c-boron nitride, +2.4% axial strain in the [110] direction by GW (G0W0@PBE) → calculated smallest direct gap 10.45 eV; vs measured: BN (hexagonal layered, P63/mmc): smallest direct gap = 6.36 eV (film, 300 K, photocurrent excitation spectroscopy)
ZrTaSiGe in Pmmm by rev-vdW-DF2 → density of states within about 0.2 eV of the Fermi level 0.467 states/eV per atom
Bi2Cd in I4/mmm, lattice fixed to that of Bi2Pd by DFT-LDA → lowest optical phonon at the zone centre (negative if imaginary) 38.83 cm⁻¹
cerium hexaboride (CeB6) in Pm-3m by DFT-LDA → bulk modulus 188 GPa; vs measured: bulk modulus = 191 GPa (from measured elastic constants)
Fe3Co in R-3m, +0.5% axial strain in the [11-20] direction by GGA-PBE → mean Fermi velocity 2.522 10⁵ m/s, largest spin moment on one atom 1.721 μB, uniaxial stress, positive in tension 1.227 GPa
Ba2TiTaO6 in P4/mmm, biaxially strained by -3% in the (001) plane by WC → density of states within about 0.2 eV of the Fermi level 0.204 states/eV per atom
RuNbO4 in Cmmm, +3.6% axial strain in the [100] direction by DFT-LDA → volume 10.9 Å³/atom
Bi2RuFeO6 in R3, +1.5% axial strain in the [0001] direction by GGA-PBE → lattice constant a 5.645 Å, lattice constant c 14.04 Å, density 8.625 g/cm³, mean distance to the nearest neighbour 2.084 Å, shortest distance from Fe to its first shell of neighbours 1.978 Å, longest distance from Fe to its first shell of neighbours 2.195 Å
SnS2 in I-42d, +3.6% shear strain between [001] and [110] by revPBE → hole mass (harmonic mean over directions) 0.493 m_e
hP12-tungsten diboride by MACE-MPA-0 (machine-learned potential) → formation energy -0.36 eV/atom
Y2Pt8GaAl in Cmmm by DFT-LDA → density of states within about 0.4 eV of the Fermi level 0.389 states/eV per atom
BiAs5Se2Te7, sheet, on the lattice of BiSb5Se2Te7 by BLYP → electron affinity 4.65 eV